tetragonal HfCuIr₂Co₂Al₂ in P4̄m2; HSE06 hybrid DFT; N(E) within ~0.2 eV of EF 0.158 states/eV per atom
monoclinic Zr₃VN in C2/m; vdW-DF2; N(E) within ~0.2 eV of EF 0.858 states/eV per atom
monoclinic Au₄Mn₂Li₃ in C2/m; HSE06 hybrid DFT; N(E) within ~0.2 eV of EF 0.290 states/eV per atom; spin polarisation of the electronic states near the Fermi level -22.49 %; largest local spin magnetic moment μ_spin 4.521 μ_B
Y2AuPd3 in P4mm, +0.5% uniaxial strain along [100]; r2SCAN meta-GGA (remark: doubtful); N(E) within ~0.2 eV of EF 0.381 states/eV per atom
MgZn4Se5 in I4/mmm; r2SCAN meta-GGA; N(E) within ~0.2 eV of EF 0.197 states/eV per atom
tetragonal Ag₂NiAu in P4/mmm, at 4.5 GPa; MVS (remark: doubtful: the average over energy may be far from the value at the Fermi level itself, and can even change the other way); N(E) within ~0.2 eV of EF 0.570 states/eV per atom
trigonal W₃Co₄Ag in P3m1, in the Ti₃Co₄Ag lattice; DFT (PBEsol); N(E) within ~0.2 eV of EF 1.024 states/eV per atom; spin polarisation of the electronic states near the Fermi level -34.06 %; largest local spin magnetic moment μ_spin 1.673 μ_B
rhombohedral HoTlSe₂ in R3̄m; DFT (PBEsol) (remark: doubtful); N(E) within ~0.2 eV of EF 1.665 states/eV per atom
trigonal PbP in P3̄m1; DFT-LDA; N(E) within ~0.2 eV of EF 0.536 states/eV per atom; Fermi velocity averaged over the Fermi surface 8.124 10⁵ m/s
orthorhombic PbHg₃Te₄ in Amm2; r2SCAN meta-GGA; N(E) within ~0.2 eV of EF 0.229 states/eV per atom
cubic LaPd₃B in Pm3̄m; DFT (PBEsol); N(E) within ~0.2 eV of EF 0.887 states/eV per atom
Fe5Pb in P-3m1, no spin; DFT-LDA; N(E) within ~0.2 eV of EF 1.892 states/eV per atom
hexagonal RhPdAs in P6̄2m, +1% uniaxial deformation along [0001]; DFT (PBEsol); N(E) within ~0.2 eV of EF 0.281 states/eV per atom; E(ε) − E(0) 0.452 meV atom⁻¹; uniaxial normal stress (compression negative) 1.173 GPa
monoclinic AgSnAs in C2, in the AuSnAs lattice; DFT-LDA; N(E) within ~0.2 eV of EF 0.152 states/eV per atom
hexagonal Hf₃Pt₂NiAl₃ in P6̄2m, +2.4% uniaxial deformation along [0001]; HSEsol; N(E) within ~0.2 eV of EF 0.286 states/eV per atom
trigonal Li₇Pt₂ in P3̄1m; HSE06 hybrid DFT; N(E) within ~0.2 eV of EF 0.329 states/eV per atom; C11 50.09 GPa; C12 40.22 GPa; C13 16.34 GPa; C33 67.71 GPa; C44 4.77 GPa
Bi-IV in Cmce, -1.5% biaxial strain in the (010) plane; DFT-LDA; N(E) within ~0.2 eV of EF 0.537 states/eV per atom
ErTiSi in P4/nmm; r2SCAN meta-GGA (remark: doubtful: the run may have ended in a false, metastable or unconverged electronic or spin state); N(E) within ~0.2 eV of EF 2.042 states/eV per atom; spin polarisation of the electronic states near the Fermi level -79.73 %; largest local spin magnetic moment μ_spin 2.674 μ_B; vs experiment: ordered moment 8.4 μB (for Er, give or take 0.5, at 2 K, by neutron diffraction, on a powder)
monoclinic In₃AlN₃Sb in Pm, in the Ga₃AlN₃Sb lattice; optB88-vdW; N(E) within ~0.2 eV of EF 0.224 states/eV per atom
SiMnSe4 in C2/m; HSE06 hybrid DFT; N(E) within ~0.2 eV of EF 0.072 states/eV per atom; spin polarisation of the electronic states near the Fermi level 86.28 %; largest local spin magnetic moment μ_spin 3.621 μ_B
tetragonal Pt₈Ge in I4/mmm; r²SCAN+rVV10; N(E) within ~0.2 eV of EF 0.975 states/eV per atom
orthorhombic Mg₂PdO₃ in Immm, shear strain of +2.25% between the [100] and [010] directions; mBEEF; N(E) within ~0.2 eV of EF 0.577 states/eV per atom
orthorhombic V₂IrRh in Cmmm, shear strain of +1.8% between the [100] and [001] directions; v2-sregTM; N(E) within ~0.2 eV of EF 0.614 states/eV per atom
trigonal ScHf₃C₂S₂ in P3m1; r2SCAN meta-GGA; N(E) within ~0.2 eV of EF 0.310 states/eV per atom